## LaPtAl3 (I4mm)
GGA-PBE results
remark: without LO-TO splitting
highest zone-center phonon frequency: 327 cm⁻¹

## HfGeSi4N8 (Pm)
GFN1-xTB (tight binding) results
remark: without LO-TO splitting
highest zone-center phonon frequency: 984 cm⁻¹

## ScCu2 (I4/mmm), +1.6% biaxial strain in the (001) plane
GGA-PBE results
remark: without LO-TO splitting
highest zone-center phonon frequency: 253 cm⁻¹

## SnGeSi14 (P-42m)
PET-OMAD-S (machine-learned potential) results
remark: without LO-TO splitting
highest zone-center phonon frequency: 488 cm⁻¹

## SrCaNb2O6 (P4/mmm)
SevenNet-0 (machine-learned potential) results
remark: without LO-TO splitting
highest zone-center phonon frequency: 659 cm⁻¹

## Ga3AlAs4 (P3m1), under uniaxial strain of +3.6% in the [0001] direction, other dimensions fixed
GFN1-xTB (tight binding) results
remark: without LO-TO splitting
highest zone-center phonon frequency: 299 cm⁻¹

## orthorhombic perovskite BaTiO3
GGA-PBEsol results
remark: without LO-TO splitting
highest zone-center phonon frequency: 520 cm⁻¹
observed: highest zone-centre phonon = 532 cm⁻¹ (Raman scattering)

## TiSiO4 (F-43m)
AM05 results
remark: without LO-TO splitting
highest zone-center phonon frequency: 1070 cm⁻¹

## WZ InP
GGA-PBEsol results
remark: without LO-TO splitting
highest zone-center phonon frequency: 327 cm⁻¹
observed: InP (zinc blende (B3), F-43m): highest zone-centre phonon = 306.9 cm⁻¹ (confocal micro-Raman)

## TaWO4 (I4_1md)
PET-OMat-S (machine-learned potential) results
remark: doubtful: it relaxed to a cell whose proportions differ from the given one's by over 8%; without LO-TO splitting
highest zone-center phonon frequency: 785 cm⁻¹

## rutile SnO2 (P4_2/mnm)
GGA-PBEsol results
remark: without LO-TO splitting
highest zone-center phonon frequency: 733 cm⁻¹
observed: highest zone-centre phonon = 776 cm⁻¹ (rutile, B2g Raman)

## Tl3Br2I (P-6m2)
GGA-PBEsol results
remark: without LO-TO splitting
highest zone-center phonon frequency: 109 cm⁻¹

## KMgAs (P4/nmm), (100)-plane biaxial strain: -1.5%
PW91 results
remark: without LO-TO splitting
highest zone-center phonon frequency: 316 cm⁻¹

## rock-salt HfC (Fm-3m), -2% uniaxial strain along [001]
PET-MAD-S 1.6 (machine-learned potential) results
remark: without LO-TO splitting
highest zone-center phonon frequency: 477 cm⁻¹

## TlCuSnN2 (P-4m2)
PET-OMat-S (machine-learned potential) results
remark: without LO-TO splitting
highest zone-center phonon frequency: 464 cm⁻¹

## MgZn5S6 (R3)
MACE-MPA-0 (machine-learned potential) results
remark: without LO-TO splitting
highest zone-center phonon frequency: 330 cm⁻¹